Calculated properties

HgAlGaTe2Se2 [P1, no. 1] was studied in r²SCAN, where its B_0 equals 33 GPa.

Within MACE-MPA-0 (machine-learned potential), Mn2Fe7Co [P1, no. 1] is found to have a B_0 of 148 GPa.

NbNi3 [P6_3/mmc, no. 194] was studied in HSEsol, where its B_0 equals 250 GPa.

Within SevenNet-0 (machine-learned potential), K2HF [R-3m, no. 166] is found to have a B_0 of 28 GPa.

Mg2VO4 [Fd-3m] was studied in GGA-PBEsol, where its B_0 equals 163 GPa.

Within PET-OMat-S (machine-learned potential), Sn7Si5 [Cm, no. 8] is found to have a B_0 of 42 GPa.

When GaSe (P-6m2) is measured, the bulk modulus is 35.5 GPa (synchrotron X-ray diffraction in a diamond anvil cell). Within optB88-vdW, GaSe [Fm-3m, no. 225] is found to have a B_0 of 56 GPa.

Within r²SCAN, La6Mn2InGaS14 [P3] (remark: not the ground state) is found to have a B_0 of 55 GPa.

Within GGA-PBEsol, Ti5NiGa4 [P4/mmm, no. 123] is found to have a B_0 of 136 GPa.

SrHfB2C2 [P-3m1] was studied in PET-MAD-S 1.6 (machine-learned potential), where its B_0 equals 196 GPa.

Within MACE-MPA-0 (machine-learned potential), RhCo4 [I4/mmm, no. 139] is found to have a B_0 of 211 GPa.

Ca2MgSbBi [Cmc2_1, no. 36] was studied in GGA-PBEsol, where its B_0 equals 36 GPa.

Within PET-OMat-S (machine-learned potential), Ru6Co8CuAg [P1, no. 1] is found to have a B_0 of 194 GPa.

MgHfAs [Fmmm, no. 69] was studied in PET-OMat-S (machine-learned potential), where its B_0 equals 70 GPa.

Cd6S2Se3Te [P31m, no. 157] was studied in GGA-PBEsol, where its B_0 equals 53 GPa.

Within PET-OMAD-S (machine-learned potential), LiScPdSn [F-43m] is found to have a B_0 of 93 GPa.

La5IrGa2 [Pbam] was studied in SevenNet-0 (machine-learned potential), where its B_0 equals 37 GPa.

HfZrTiNi4AsP3 [Pm, no. 6] was studied in SevenNet-0 (machine-learned potential), where its B_0 equals 154 GPa.

MgBeSn2As4 [I-4] was studied in PET-MAD-S 1.6 (machine-learned potential), where its B_0 equals 57 GPa.

Within PET-MAD-S 1.6 (machine-learned potential), PdAuAgCu [P4mm, no. 99] is found to have a B_0 of 123 GPa.

TlTaF6 [R-3m] was studied in GGA-PBEsol, where its B_0 equals 18 GPa.

Within GGA-PBEsol, AuAg4In [Cmmm] is found to have a B_0 of 117 GPa.

Experiment gives ScN (Fm-3m) a bulk modulus of 221 GPa (powder, synchrotron XRD in a diamond anvil cell to 53.9 GPa). Within GGA-PBEsol, cubic ScN is found to have a B_0 of 214 GPa.

YScSe2 [Cm, no. 8] was studied in GGA-PBEsol, where its B_0 equals 88 GPa.

Within PET-MAD-S 1.6 (machine-learned potential), HfPtPd2 [P4/mmm, no. 123] is found to have a B_0 of 173 GPa.

Ti4MnCo5 [P4/mmm] was studied in r²SCAN, where its B_0 equals 160 GPa.

SrHOBr [P6_3mc, no. 186] was studied in GGA-PBEsol, where its B_0 equals 37 GPa.

Co2PtNi3 [Amm2, no. 38] was studied in EAM (force field), where its B_0 equals 190 GPa.

Mg2TaN3 [C2/c] was studied in GGA-PBEsol, where its B_0 equals 154 GPa.

Within GGA-PBEsol, Be2SnGeP4 [I-4, no. 82] is found to have a B_0 of 84 GPa.

VMoIr6 [P-6m2] was studied in GGA-PBEsol, where its B_0 equals 365 GPa.

Within PET-OMAD-S (machine-learned potential), SrPb3Ge2Se8 [C2, no. 5] is found to have a B_0 of 25 GPa.